DFT results

compound  space group  system  lab value  method  result
Pd3Bi2AlI2  I-4m2  at 3 GPa  -  PBE+D3(BJ)  ΔV/V0 -5.223 %
Cd2VO4  No. 95  -  -  PBE+U  unit cell dimension a 6.491 Å; lattice parameter c 8.913 Å
YSi2NbO8  No. 119  -  -  RPBE  harmonic average of the effective mass of holes over crystal directions 2.528 m_0
ordered Hf0.5Ti0.5Se2  No. 65  +1.5% uniaxial strain parallel to [100]  -  r2SCAN  mean density of states in a window of roughly ±0.2 eV centred on EF 0.077 states/eV per atom; strain energy per atom 2.310 meV per atom; σ_uniaxial (tensile > 0) 2.105 GPa
Ta2Nb3N5  P-6m2  +2.4% biaxial strain in the (0001) plane, other dimensions held  -  PBEsol  nearest-neighbor distance averaged over all atoms 2.244 Å; shortest Ta–X distance (X in the first shell) 2.241 Å; longest Ta–X distance (X = first-shell neighbor) 2.251 Å
Ca3ZnS4  No. 221  -  -  SevenNet-0 (machine-learned potential)  lowest zone-center optical phonon frequency (negative if imaginary) -147.1 1/cm
epsilon-FeSi  No. 198  -  -  LDA  average volume per atom 10.5 Å^3/atom
delta′-Ti2N  -  +0.75% biaxial strain parallel to (001)  -  PBE  mean density of states in a window of roughly ±0.2 eV centred on EF 0.462 states/eV per atom; strain energy per atom 1.893 meV per atom; average in-plane normal stress (+ tensile, − compressive) 3.169 GPa
Mg2Cu3O5  No. 44  -  -  PBEsol  average volume per atom 11.4 Å^3/atom
Tl2Ga2SeTe3  No. 42  -1% biaxial strain parallel to (100)  -  PBEsol  strain energy per atom 1.115 meV per atom; average in-plane normal stress (+ tensile, − compressive) -0.570 GPa
CrP  No. 194  -  CrP (Pnma): volume = 12.47 Å³/atom (diffraction)  MACE-MPA-0 (machine-learned potential)  average volume per atom 15.5 Å^3/atom
WCS  No. 12  -  -  PET-MAD-S 1.6 (machine-learned potential)  incompressibility 225 GPa